- trigonal BaSr2Bi2 (space group P-3m1): DFT-HSE06 lowest optical phonon frequency at Γ (imaginary shown as negative) 50.48 cm^-1
- monoclinic Hg2SnGeAs2P2 (space group C2): DFT-PBEsol isotropic aggregate VS 2.089 km s⁻¹, elastic Debye temperature θD 237.6 K
- tetragonal FrGaO2 (space group I-42d), ε_biax = -3.6% in the (001) plane: r²SCAN+D3(BJ)-ATM (remark: without LO-TO splitting) highest-frequency Γ mode without LO–TO splitting 854 cm^-1
- cubic BaPdF6 (barium hexafluoropalladate) (space group Fm-3m): DFT-r2SCAN average volume per atom 22 Å³ per atom
- ilmenite-type LiNbO3 (space group R-3): DFT-HSE06 theoretical band gap 5.5 eV; vs expt.: LiNbO3 (ferroelectric, R3c): optical gap 3.78 eV (direct, optical absorption)
- L12 CrPt3 (space group Pm-3m), +0.75% biaxial strain in the (110) plane: PET-OMat-S (machine-learned potential) average volume per atom 15 Å³ per atom; vs expt.: unstrained CrPt3 (Pm-3m): volume 14.52 Å³/atom (diffraction)
- trigonal Mg2Al2Se5 (space group P-3m1): r²SCAN+D3(BJ) (remark: without LO-TO splitting) highest-frequency Γ mode without LO–TO splitting 483 cm^-1
- monoclinic MgWS4 (space group C2/c): TASK (remark: doubtful) me* 0.82 m_e
- GaN (space group P42/mnm): PET-OMAD-S (machine-learned potential) formation energy per atom -0.6 eV per atom; vs expt.: GaN (P63mc): formation enthalpy -37.7 kcal/mol (standard heat of formation extracted from N2 equilibrium pressure curve, equilibrium N2 pressure)
- orthorhombic VMoPtNi (space group Pmmm): DFT-HSE06 formation energy per atom -0.3 eV per atom
- cubic LiTiPtAl (space group F-43m): DFT-PBEsol me* 0.71 m_e
- NiPtSn2 (space group P-3m1): DFT-PBEsol density of electronic states g(E) within roughly 0.2 eV on either side of the Fermi level 0.431 states/eV per atom, average band velocity magnitude at EF 8.247 10⁵ m/s, GH 51.84 GPa, Hill Young's modulus EH 138.0 GPa, elastic stiffness c11 179.6 GPa, elastic stiffness c12 118.2 GPa
- cubic TaAlCo4 (space group F-43m): DFT-HSE06 (remark: without LO-TO splitting) highest-frequency Γ mode without LO–TO splitting 407 cm^-1
- NbIrSi (space group F-43m): DFT-HSE06 lowest optical phonon frequency at Γ (imaginary shown as negative) 236.8 cm^-1
- β-Sn (space group I41/amd): GFN1-xTB (tight binding) average volume per atom 22 Å³ per atom; vs expt.: volume 27.05 Å³/atom (diffraction)
- tetragonal InGeGaTe3 (space group I4mm), +2% (100) biaxial strain, out-of-plane dimension fixed: DFT-PBEsol elastic strain energy 5.624 meV per atom, ⟨σ∥⟩ (tension positive) 1.647 GPa
- orthorhombic YInS3 (space group Cmc21), lattice fixed to that of ScInS3: HSE06+D3(BJ) lowest optical phonon frequency at Γ (imaginary shown as negative) 32.98 cm^-1
- orthorhombic WTiMo2Te8 (space group Pmm2): DFT (LDA) (remark: doubtful: it includes the strain energy of another functional's geometry) formation energy per atom -0.3 eV per atom
- YTa3Al8 (space group R3m), on the lattice of YZr3Al8: DFT-HSE06 theoretical band gap 0.0 eV
- tetragonal W4Cu (space group I4/mmm): MACE-MPA-0 (machine-learned potential) GH 89.20 GPa, Hill Young's modulus EH 240.6 GPa, elastic stiffness c11 362.4 GPa, elastic stiffness c12 224.6 GPa, elastic stiffness c13 205.6 GPa, elastic stiffness c33 391.5 GPa
- orthorhombic TaTiSi2 (space group Amm2): DFT-r2SCAN total EPC strength λ 0.489, 300 K electron mean free path 5.147 nm
- tetragonal Zr2Cu2Ag2InAl (space group P-4m2): r²SCAN+SOC formation energy per atom -0.2 eV per atom
- trigonal MgHgZn2Te4 (space group P3m1): PET-OMat-S (machine-learned potential) lowest optical phonon frequency at Γ (imaginary shown as negative) 22.62 cm^-1, direction-averaged lattice contribution to the thermal conductivity at room temperature 2.102 W m-1 K-1, lattice thermal conductivity perpendicular to the c axis at room temperature 2.465 W m-1 K-1, lattice thermal conductivity κL along c at room temperature 1.375 W m-1 K-1, isotropic average of the lattice thermal conductivity tensor at room temperature in the absence of isotopic disorder 2.137 W m-1 K-1
- monoclinic SnSTe (space group C2/m), ε_biax = +1.6% in the (100) plane: SCAN+rVV10 density of electronic states g(E) within roughly 0.2 eV on either side of the Fermi level 0.167 states/eV per atom